First-principles data

formula & space group & system & experiment & functional & remark & volume [Å^3/atom] \\
\hline
HfZr$_{3}$C$_{2}$N$_{2}$ & No. 8 & biaxially strained by +1.5% in the (100) plane & - & PBE & - & 12.8 \\
ScNbH$_{2}$ & No. 47 & - & - & PET-MAD-S 1.6 (machine-learned potential) & - & 11.6 \\
Pb$_{2}$NbZrO$_{6}$ & No. 123 & biaxially strained by -1.5% in the (001) plane & - & PBE & - & 13.9 \\
ZrSnSSe$_{3}$ & No. 156 & biaxially strained by +2% in the (0001) plane & - & PBE+D3(BJ) & - & 25.1 \\
Sn$_{2}$Si$_{2}$Ge$_{3}$C & No. 8 & - & - & PBE & - & 22.1 \\
TaVCN & No. 157 & uniaxial [11$\bar{2}$0] strain of +0.75% & - & PBEsol & - & 9.9 \\
Tl$_{5}$Cl$_{9}$ & No. 167 & at a pressure of 6 GPa & - & PBEsol & - & 23.0 \\
Li8PtO6 & R-3 & at 10 GPa & - & PBEsol & - & 7.7 \\
Sr$_{2}$NbTiO$_{6}$ & No. 123 & at a pressure of 4 GPa & - & PBEsol & - & 12.2 \\
ordered Hf$_{0.5}$Zr$_{0.5}$Se$_{2}$ & No. 164 & - & - & PBE+D3(BJ) & - & 24.3 \\
Zr$_{5}$Al$_{2}$C$_{3}$ & No. 166 & - & - & PBEsol & - & 16.2 \\
anti-CdI2-type Ti2O & P-3m1 & +0.5% biaxial strain in the (0001) plane & - & LDA & - & 11.6 \\
kalsilite (KAlSiO$_{4}$) & No. 173 & biaxially strained by -3% in the (11$\bar{2}$0) plane & unstrained KAlSiO4 (P63): volume = 14.32 Å³/atom (diffraction) & PET-OMAD-S (machine-learned potential) & - & 13.9 \\
YTlOSe & No. 25 & - & - & PBE & - & 29.5 \\
YAgO$_{3}$ & No. 185 & at a pressure of 16 GPa & - & PBE & - & 12.7 \\
SnGeSi$_{2}$O$_{8}$ & No. 5 & uniaxial [100] strain of -1% & - & SevenNet-l3i5 (machine-learned potential) & - & 16.2 \\
KNi$_{2}$Se$_{2}$ & No. 139 & biaxially strained by +0.8% in the (001) plane & unstrained KNi2Se2 (I4/mmm): volume = 20.49 Å³/atom (diffraction) & PBEsol & - & 19.3 \\
ordered W$_{0.5}$Mo$_{0.5}$Pt & No. 6 & uniaxial [001] strain of +1.5% & - & PBEsol & - & 15.2 \\
SnSi$_{2}$ & No. 139 & - & - & GFN1-xTB (tight binding) & - & 16.7 \\
Cd$_{5}$SSe$_{2}$Te$_{2}$ & No. 160 & - & - & PBEsol & - & 23.7 \\
Ni$_{4}$Cu$_{3}$In$_{7}$ & No. 156 & at a pressure of 5 GPa & - & PBEsol & doubtful & 16.8 \\
K2NiF4-type calcium orthogermanate & No. 139 & at a pressure of 10 GPa & Ca2GeO4 (Pnma) at ambient pressure: volume = 14.46 Å³/atom (295 K, diffraction) & PET-MAD-S 1.6 (machine-learned potential) & - & 11.0 \\
Rb$_{2}$PtC$_{2}$ & No. 164 & - & volume = 26.08 Å³/atom (diffraction) & LAK & - & 26.8 \\
TaMo$_{3}$S$_{6}$Se$_{2}$ & No. 6 & biaxially strained by -2% in the (001) plane & - & PBE+D3(BJ) & - & 17.7 \\